Simulation summary

Task: estimate the r2SCAN+rVV10 result for La₃I [P6̄m2, #187].
Answer: energy of formation -0.58 eV per atom

Q: What does r2SCAN with spin-orbit coupling give for Pt₇Sn₃Se₁₂ [Pm, #6]?
A: The spin splitting at the valence edge in r2SCAN is 29 meV, the spin splitting at the conduction edge in r2SCAN is 1 meV and the valley splitting of the valence edge in r2SCAN is 0.000 meV.

Task: estimate the r2SCAN+D4 result for GeAs₂S [Pmmn, #59].
Answer: density 4.63 g/cm³ and energy above competing phases 31 meV/atom

Q: What does r2SCAN, of the electrons alone, at long wavelengths give for cubic perovskite CsCaBr₃ [Pm3̄m, #221]?
A: The refractive index is 1.694 and the birefringence is 0.000.

Q: What does HSE06 hybrid DFT give for Tl₂PtBr₄ [P4/mmm, #123]?
A: The computed least direct gap is 2.63 eV.

Task: estimate the HSE06 hybrid DFT result for Li₄ZnWN₄ [Pmmn, #59].
Answer: computed least direct gap 4.33 eV and computed band gap with spin-orbit coupling 4.19 eV

Measurements on CsSb4F13 (I4/m) find a volume of 17.51 Å³/atom (diffraction).
Task: estimate the r2SCAN meta-GGA result for CsSb4F13 [I-4].
Answer: volume 17.4 Å³ per atom

In experiments on TiNb2O7 (monoclinic, C2/m), the density is 4.34 g/cm³.
Task: estimate the r2SCAN meta-GGA result for TiNb₂O₇ [Cm, #8].
Answer: density 4.30 g/cm³, energy above competing phases 13 meV/atom and cohesive energy 6.75 eV/atom

Q: What does r2SCAN+rVV10, averaged at 300 K give for Ge₂SiH [P1, #1]?
A: The mean hole mass is 0.48 mₑ.

Task: estimate the HSE06 hybrid DFT result for ReAlSi [I4mm, #107].
Answer: computed band gap 0.79 eV

Q: What does r2SCAN, for the best-conducting or the mean polarisation give for Ni₄Ga₃Si [R3, #146]?
A: The energy of the lowest plasmon for the best-conducting or the mean polarisation is 18.25 eV.

Task: estimate the r2SCAN meta-GGA result for Ta₃Al₅C₂ [P3̄m1, #164].
Answer: volume 14.8 Å³ per atom

Q: What does HSE06 hybrid DFT give for Ru₂ZnTe [Fm3̄m, #225]?
A: The computed band gap is 0.00 eV.

In the lab, AgScO2 (R-3m) shows an optical gap of 3.8 eV (powder, diffuse reflectance).
Task: estimate the GW (G0W0 from r2SCAN) result for delafossite AgScO₂.
Answer: computed band gap 3.71 eV

Q: What does linear response in PBEsol give for Li4Sr3Ge2Sb2 [Immm]?
A: The electron-phonon coupling λ is 0.22.

Q: What does BEEF-vdW give for AgNbMoO₆ [P4̄2₁m, #113]?
A: The energy of formation is -1.89 eV per atom.